Computed values

Within PBEsol, In2AlSe4 [P-42_1m] is found to have a heat of formation of -0.5 eV atom⁻¹.
W2PdPtNi2 [P4mm] was studied in r2SCAN, where its calculated band-gap energy equals 0.0 eV.
ZnCoSe2 [P-4m2] was studied in TASK, where its magnetization M equals 0.0 μB/atom.
Within r2SCAN+D3(BJ), AsP3 [R3m] (-1.5% biaxial strain in the (0001) plane) is found to have a lattice parameter a of 3.381 Å, a c-axis lattice parameter of 26.43 Å, a density of 3.196 g/cm³, an average nearest-neighbor distance ⟨dNN⟩ of 2.314 Å, a shortest P–neighbor distance in the first coordination shell of 2.281 Å and a largest P–ligand distance in the first coordination shell of 2.348 Å.
Sr2BiSbO6 [R-3] (at 12 GPa) was studied in rSCAN, where its hole effective mass mh* harmonically averaged over directions equals 1.030 m₀.
Within PBEsol, Hg2PbSiP4 [I-4] is found to have a heat of formation of 0.1 eV atom⁻¹.
TiNiGe [P-6m2] was studied in OFR2, where its cell volume per atom equals 14 A^3/atom.
NbAs2 [C2/m] (+1.2% biaxial strain in the (001) plane) was studied in PET-OMat-S (machine-learned potential), where its cell volume per atom equals 19 A^3/atom. When unstrained NbAs2 (C2/m) is measured, the volume is 18.01 Å³/atom (295 K, diffraction).
Ca5Bi2O2 [P4/mmm] was studied in GW (G₀W₀@HSE06), where its calculated minimum direct energy gap equals 1.966 eV and its 50th-percentile optical transition energy equals 5.207 eV.
Within PBEsol, CSi3 [P-4m2] is found to have a cell volume per atom of 15 A^3/atom.
Y6ScInN8 [P2/m] was studied in HSE06, where its calculated band-gap energy equals 1.5 eV.
Within r2SCAN+D3(BJ)-ATM, C6F4Br2 [P2_1/c] (on the lattice of C6F4I2) is found to have an effective mass of electrons of 0.72 m₀.
Co7Au2 [P-31m] was studied in PBEsol, where its softest optical mode frequency at q = 0 (negative if unstable) equals 79.76 cm^-1.
Within AM05, AuCu2AsSe4 [P-42m] is found to have a heat of formation of 0.1 eV atom⁻¹.
Ba5Mg6 [P-6m2] was studied in PET-OMat-S (machine-learned potential), where its heat of formation equals 0.0 eV atom⁻¹.
Within PET-OMAD-S (machine-learned potential), Sc2Al [P6_3/mmc] (-0.5% biaxial strain in the (10-10) plane) is found to have an energy relative to the unstrained structure of 0.424 meV per atom and an average in-plane stress (tensile positive) of -0.648 GPa.
Within LDA, PdAu2In [P3m1] (-2.25% uniaxial strain along [11-20]) is found to have a density of electronic states g(E) within roughly 0.2 eV on either side of the Fermi level of 0.375 states/eV per atom and an avg. Fermi velocity vF of 7.213 10⁵ m/s.
Within PBEsol+DMFT, CoCN2 [P6_3/mmc] is found to have a highest long-lived on-site d-electron moment in the paramagnetic (PM) phase of 0.442 Bohr magnetons, an instantaneous d-shell moment (maximum over sites) of 1.381 Bohr magnetons and a quasiparticle mass enhancement factor m*/mb of 1.842.
CuInC4N4 [P-43m] was studied in HSE06, where its density equals 2.072 g/cm³, its average nearest-neighbor distance ⟨dNN⟩ equals 1.336 Å, its lattice parameter a equals 6.094 Å and its mean distance between the indium site and the 4 closest atoms equals 2.150 Å.
Within PBEsol, Co4ZnSi3 [R3] (-0.8% biaxial strain in the (0001) plane) is found to have a magnetization M of 0.2 μB/atom.
Within HSE06, Cd2SnSSe2 [P-3m1] (remark: doubtful: it includes the strain energy of another functional's geometry) is found to have a heat of formation of -0.5 eV atom⁻¹.
YbPd2Pt [P4/mmm] (-0.8% biaxial strain in the (001) plane) was studied in SCAN+rVV10, where its density of electronic states g(E) within roughly 0.2 eV on either side of the Fermi level equals 0.896 states/eV per atom, its avg. Fermi velocity vF equals 3.711 10⁵ m/s, its energy relative to the unstrained structure equals 0.996 meV per atom and its average in-plane stress (tensile positive) equals -1.626 GPa.
Within MN12-SX, Al2SeSCl2 [Pm] (+2.4% uniaxial strain along [010], other dimensions held) is found to have a strong-absorption onset (α = 10 μm⁻¹) of 5.529 eV, a reflectance at 589 nm of 10.82 %, a n(589 nm) of 1.981, an extinction coefficient κ (λ = 589 nm) of 0.000, a n(193 nm) of 2.870 and an extinction coefficient κ (λ = 193 nm) of 0.499.
Within rVV10, TaSe5 [Cmcm] (at 4.5 GPa) is found to have a calculated band-gap energy of 0.0 eV.
Bi-IV (+3% uniaxial strain along [001]) was studied in HSE06, where its stress along the uniaxial loading direction (positive for tension) equals 0.732 GPa.
Within HSE06+D3, body-centered cubic SF6 (at 8 GPa) (remark: doubtful: the pseudopotential, basis or grid may have caused an error) is found to have a lattice parameter a of 5.329 Å and a density of 3.206 g/cm³. Experimentally, SF6 (Im-3m) at ambient pressure has a = 5.89 Å (190 K, neutron powder diffraction). Experimentally, SF6 (phase not stated) at ambient pressure has a density of 2.863 g/cm³ (77.95 K).
Within r2SCAN, RhSn2 [Cmce] (-1% biaxial strain in the (010) plane) is found to have a density of electronic states g(E) within roughly 0.4 eV on either side of the Fermi level of 0.348 states/eV per atom, an energy relative to the unstrained structure of 2.828 meV per atom and an average in-plane stress (tensile positive) of -2.179 GPa.
Within MACE-MPA-0 (machine-learned potential), ordered Hf0.5Ti0.5Au4Zn3 [Cmmm] (+2.4% uniaxial strain along [100], other dimensions held) is found to have an energy relative to the unstrained structure of 3.738 meV per atom and a stress along the uniaxial loading direction (positive for tension) of 2.860 GPa.
Within PBEsol, Cd3HgSeS3 [P1] is found to have a heat of formation of -0.5 eV atom⁻¹.
SrAuAl2Ge [I4mm] was studied in LDA (VWN), where its calculated band-gap energy equals 0.0 eV.
Within HSE06, MgCu2SiS2Se2 [C2] is found to have a calculated minimum direct energy gap of 2.506 eV and a hole effective mass mh* harmonically averaged over directions of 0.575 m₀.
Within PET-OMat-S (machine-learned potential), Mg4LaAl3 [P4/mmm] is found to have a cell volume per atom of 24 A^3/atom.